formula	symmetry	case	method	remark	result	lab value
Fe6GaSn	P4/mmm	-	GGA-PBEsol	-	volume 12 Å³ per atom	-
Cu2SnHfO4	Cm	-	MACE-MPA-0 (machine-learned potential)	doubtful: it includes the strain energy of another functional's geometry	energy of formation -1.6 eV per atom	-
cubic perovskite rubidium trifluorozincate	-	(111)-plane biaxial strain: +1.5%	WC+SOC	-	calculated smallest direct gap 4.479 eV	-
tetragonal SrTiO3	I4/mcm	+3% uniaxial strain along [001]	PET-OMat-S (machine-learned potential)	-	volume 12 Å³ per atom	unstrained SrTiO3 (I4/mcm): volume = 11.84 Å³/atom (diffraction)
BaSr2Ta3O9	P4/mmm, #123	-	GGA-PBE	-	density 8.105 g/cm³; mean distance to the nearest neighbour 2.204 Å; lattice constant a 4.081 Å; lattice constant c 12.30 Å; mean distance from the Ta site to its 6 nearest neighbours 2.043 Å	-
NbWS4	P-6m2	+0.5% biaxial strain in the (0001) plane	GFN1-xTB (tight binding)	-	volume 17 Å³ per atom	-
Ni2PdSn	F-43m, #216	-	MACE-MPA-0 (machine-learned potential)	-	energy of formation -0.2 eV per atom	-
ordered Sb2Se1.5Te1.5	-	2D sheet, both in-plane lattice constants changed by +3%	r²SCAN	doubtful	ionization potential 5.3 eV	-
HfMoN2	P-3m1, #164	(0001)-plane biaxial strain: -1.5%	GGA-PBE	doubtful	density of states within about 0.2 eV of the Fermi level 0.255 states/eV per atom; mean Fermi velocity 3.584 10⁵ m/s	-
ordered Mg0.25Zn0.75O	Pmm2, #25	-	GW (G0W0 from PBEsol)	-	calculated band gap 2.3 eV	Mg0.25Zn0.75O (alloy, wurtzite, P63mc): band gap = 3.8 eV (film, 300 K, optical absorption)
ordered Zr0.75Ti0.25S2	Amm2, #38	3 GPa	HSE	-	calculated band gap 1.3 eV	-
wurtzite aluminium arsenide	P6_3mc, #186	(10-10)-plane biaxial strain: +3.6%	GGA-PBE	-	volume 25 Å³ per atom	unstrained AlAs (F-43m): volume = 22.67 Å³/atom (diffraction)
SiO2	P6222	-	Vashishta (force field)	-	energy relative to the P3221 structure 14.11 meV/atom	-
brannerite-type cadmium metavanadate	-	(010)-plane biaxial strain: +2%	GGA-PBEsol	-	calculated smallest direct gap 2.331 eV	-
Au2N3I	R-3m	-	SevenNet-l3i5 (machine-learned potential)	doubtful: it relaxed to a cell whose proportions differ from the given one's by over 8%; without LO-TO splitting	top optical phonon 615 cm⁻¹	-
ordered In0.5Ga1.5O3	Cm, #8	3 GPa	LDA	-	calculated smallest direct gap 1.886 eV	In0.5Ga1.5O3 (alloy, monoclinic beta-Ga2O3 type (dominant), C2/m): band gap = 4.55 eV (film)
Ga6P5As	P-4m2	-1% uniaxial strain along [100]	PET-MAD-S 1.6 (machine-learned potential)	-	volume 21 Å³ per atom	-
PbGeSeS3	P1	-	PET-MAD-S 1.6 (machine-learned potential)	-	energy of formation -0.3 eV per atom	-
hcp hafnium metal	P6_3/mmc, #194	-	PET-OMat-S (machine-learned potential)	without LO-TO splitting	top optical phonon 97 cm⁻¹	-
ordered Sn0.2Si0.8	Cm, #8	(010)-plane biaxial strain: -1%	GLLB-SC	-	hole mass (harmonic mean over directions) 0.208 m_e	-
RbTlSnF6	P3m1	-	GGA-PBE	-	density 5.240 g/cm³; mean distance to the nearest neighbour 2.237 Å; lattice constant a 6.193 Å; lattice constant c 4.987 Å; mean distance from the Rb site to its 9 nearest neighbours 3.091 Å	-
Sr2Ca2As2O	Imm2	on the lattice of Sr2Ca2Sb2O	GGA-PBEsol	-	lowest optical phonon at the zone centre (negative if imaginary) 52.62 cm⁻¹	-
W2SSe3	P3m1	-	r²SCAN	doubtful: it includes the strain energy of another functional's geometry	energy of formation -0.7 eV per atom	-
S (elemental sulfur)	R-3m, #166	-	LDA	-	density of states within about 0.2 eV of the Fermi level 0.441 states/eV per atom; mean Fermi velocity 15.00 10⁵ m/s	-
Ba2TiSnO6	P4/mmm, #123	(001)-plane biaxial strain: -2.25%	GGA-PBEsol	-	lattice constant a 5.588 Å; lattice constant c 4.127 Å; density 6.923 g/cm³; mean distance to the nearest neighbour 2.135 Å; shortest distance from Ti to its first shell of neighbours 1.921 Å; longest distance from Ti to its first shell of neighbours 2.064 Å	-
Pb2NbSnO6	P4/mmm	-	TPSS	-	density of states within about 0.2 eV of the Fermi level 0.326 states/eV per atom	-
ZrMnSn2	Pmm2, #25	spin polarization neglected	r²SCAN	-	density of states within about 0.4 eV of the Fermi level 0.871 states/eV per atom	-
ordered Pd2Ge0.5Si0.5	P-6m2, #187	-	GGA-PBEsol	-	density of states within about 0.2 eV of the Fermi level 0.513 states/eV per atom	-
Nb5FeSn2	I4/mcm, #140	-	GGA-PBE	-	net moment 0.2 μB per atom	-
ScPdSb	F-43m, #216	keeping the ScNiSb lattice	r²SCAN	-	bulk modulus 189 GPa	-
SnOS	P2_13, #198	-	GGA-PBE	-	volume 17 Å³ per atom	-
ordered W0.5Mo0.5Se2	-	2D sheet	r²SCAN	-	ionization potential 5.2 eV	-